Simulation summary

Task: estimate the DFT-PBEsol result for alpha-LiAlO₂ (space group #166) ((0001)-plane biaxial strain: +0.5%).
Answer: volume per atom 8.1 Å³ per atom
In the lab, unstrained LiAlO2 (P41212) shows a volume of 10.52 Å³/atom (diffraction).

Q: What does PET-MAD-S 1.6 (machine-learned potential) give for Pt4GeHf (space group P-6m2)?
A: The volume per atom is 16.3 Å³ per atom.

Q: What does DFT-PBE give for WO3 (space group Cmcm) (-3% uniaxial strain along [100], other dimensions held)?
A: The strain-induced change in total energy is 8.640 meV per atom and the applied uniaxial stress (σ > 0 for tension) is -6.801 GPa.

Q: What does DFT-r2SCAN give for a 2D slab of GeBi₂Te₄ (strained +1% along both in-plane axes) (remark: doubtful)?
A: The IP is 5.43 eV.